At the WC level, a (100) film of NbSiAs (about 10 Å thick, with Sn for the outermost As) shows a work function Φ of 4.2 eV.

At the r2SCAN meta-GGA level, WTaN<sub>2</sub> in P3m1 shows a DOS within ~0.2 eV of E<sub>F</sub> of 0.730 states/eV per atom and an avg. Fermi velocity v<sub>F</sub> of 2.795 10⁵ m/s.

At the PET-OMat-S+D3(BJ) (machine-learned potential) level, ordered Cs<sub>2</sub>Hf<sub>0.5</sub>Zr<sub>0.5</sub>I<sub>3.5</sub>Br<sub>2.5</sub> in P1 shows an E<sub>form</sub> of -1.7 eV per atom.

According to HSE06 hybrid DFT, the (001) surface of TiGe2O6 in C2 (17.3 Å film) has an ionization potential (IP) of 9.4 eV.

According to DFT-LDA, a neutral Ga antisite on the Al site (GaAl) in AlGa<sub>2</sub>As<sub>3</sub> in Cm (supercell size: 30 atoms, reference: pure elements) (remark: doubtful: it includes the strain energy of another functional's geometry) has a formation energy E<sub>f</sub> of 0.3 eV.

At the DFT (PBEsol) level, NiKRbF<sub>6</sub> in F-43m shows a ρ<sub>calc</sub> of 3.520 g/cm³, an average distance from each atom to its closest neighbor of 2.042 Å, an a-axis length of 8.247 Å, an avg. distance from K to its 12 NNs of 2.929 Å and an avg. distance from Rb to its 12 NNs of 2.929 Å.

According to DFT (PBE), the B3 TiC(110) surface (5.0 Å thick film) has a work function Φ of 3.3 eV. Measurements on TiC (Fm-3m) find a work function of 3.7 eV ((110) face).

At the DFT (PBE) level, Sn substituting for P in Pd3P2S8 in P-3m1 (1 in 4) (remark: doubtful: it includes the strain energy of another functional's geometry) shows an energy of substitution of 1.4 eV.

According to HSE06@PBE, the 2H-AlN(10-10) surface (10.8 Å thick film) has an electron affinity of 2.6 eV. As measured, AlN (P63mc) has an electron affinity of 1.9 eV.

At the optB88-vdW level, the (10-10) surface of wurtzite SiGe in P63mc (13.6 Å film, hydrogen-capped) shows an ionization potential (IP) of 4.6 eV.

At the SevenNet-0+D3(BJ) (machine-learned potential) level, Bi<sub>4</sub>Pt<sub>4</sub>Gd<sub>3</sub>La in P-43m shows an E<sub>form</sub> of -1.0 eV per atom.

At the DFT (PBE) level, the neutral C interstitial (C<sub>i</sub>) in WP in P-6m2 (36-site supercell) shows a DOS within ~0.4 eV of E<sub>F</sub> of 0.403 states/eV per atom.

At the TPSS level, the (110) surface of LiInO2 in I41/amd (7.7 Å film) shows an ionization potential (IP) of 5.2 eV.

At the r2SCAN meta-GGA level, a (010) slab of NiLaC<sub>2</sub> (slab thickness of about 9 Å, indexed in the ordered cell, C atoms nearest the surface replaced with Si) shows a DOS within ~0.2 eV of E<sub>F</sub> of 0.370 states/eV per atom, a spin polarization near the Fermi level of 0.82 % and a max. atomic spin moment m<sub>s</sub> of 0.108 μB.

At the HSE06@PBE level, the (10-10) surface of wurtzite GaAs in P63mc (3.4 Å film) shows a computed band gap of 2.5 eV. As measured, GaAs (phase not stated) has a band gap of 1.43 eV (low-temperature grown).

At the PBEsol0 level, a S atom occupying a Se lattice site (SSe) in Na<sub>3</sub>AsSe<sub>3</sub> in P2<sub>1</sub>3 (1-in-12 replacement) shows a computed largest energy gap near the Fermi level of 3.675 eV and a computed gap between the highest occupied and lowest unoccupied levels of 3.675 eV.

According to SevenNet-l3i5+D3(BJ) (machine-learned potential), the TaScO<sub>4</sub>(100) surface in I-4m2 (3.9 Å thick film) has a specific surface energy of 0.9 J/m^2.

According to SevenNet-l3i5+D3(BJ) (machine-learned potential), ordered BiSbSe<sub>0.5</sub>Te<sub>2.5</sub> in Cm has a V/N of 32 A^3/atom.

At the GFN1-xTB (tight binding) level, ordered Sn<sub>0.5</sub>GeSi<sub>3.5</sub>C in Cm shows a DOS within ~0.4 eV of E<sub>F</sub> of 0.172 states/eV per atom and a highest zone-center phonon frequency of the computed cell of 578.0 cm⁻¹.

At the PBE+D3(BJ) level, a nanosheet of beta-InSe in P6<sub>3</sub>/mmc (3 ML) shows an average distance from each atom to its closest neighbor of 2.659 Å, a thickness between the outermost atoms of 22.12 Å and a mean interlayer distance of 8.372 Å.

At the r2SCAN meta-GGA level, ordered CrMo<sub>0.25</sub>W<sub>0.75</sub>N<sub>2</sub> in P-3m1 (remark: doubtful) shows an E<sub>form</sub> of -0.4 eV per atom.

At the MACE-MPA-0+D3(BJ) (machine-learned potential) level, ordered Mg<sub>0.25</sub>Zn<sub>0.75</sub>O in Pm shows an E<sub>form</sub> of -1.9 eV per atom.

According to DFT (PBEsol), ordered NaZn<sub>0.75</sub>Hg<sub>0.25</sub>As in I-42m has a V/N of 21 A^3/atom.

According to DFT (PBE), a La atom occupying a Rb lattice site (LaRb) in Mo<sub>3</sub>RbTe<sub>3</sub> in P6<sub>3</sub>/m (1-in-4 replacement) (remark: doubtful) has an energy of substitution of 0.6 eV.

At the HSE06 hybrid DFT level, a nanosheet of 2H-WTe<sub>2</sub> in P6<sub>3</sub>/mmc (3 ML) shows a computed lowest direct bandgap of 1.393 eV.

At the WC level, the (001) surface of TiO2 in Pnma (9.1 Å film) shows an ionization potential (IP) of 6.3 eV. Experiment gives TiO2 (P42/mnm) an ionisation energy of 7.36 eV (single crystal, (001) face, photoelectron spectroscopy).

According to DFT (PBE), a (10-10) slab of BiMn (thickness ≈ 11 Å, As substituted for the outermost Bi) has an average distance from each atom to its closest neighbor of 2.743 Å, a thickness between the outermost atoms of 8.971 Å and a nearest-neighbor distance between a substituted site and the rest of the film of 2.622 Å.

At the DFT (PBEsol) level, the Al<sub>2</sub>B<sub>3</sub>As<sub>5</sub>(11-20) surface in R3m (7.2 Å thick film) shows an ionization potential (IP) of 5.1 eV.

At the DFT (PBE) level, AlNb<sub>3</sub>CN<sub>3</sub> in Pmm2 shows a V/N of 10 A^3/atom.

According to DFT (PBEsol), the Al<sub>3</sub>P<sub>2</sub>As(11-20) surface in P3m1 (3.9 Å thick film) has a specific surface energy of 0.8 J/m^2.

At the PBE+D3(BJ) level, SnSb2Se2Te2 in R3m shows a V/N of 29 A^3/atom.

At the HSE06@PBE level, a nanosheet of ordered W<sub>0.5</sub>Mo<sub>0.5</sub>S<sub>1.5</sub>Se<sub>0.5</sub> in Cm (3 ML) shows a computed lowest direct bandgap of 1.282 eV.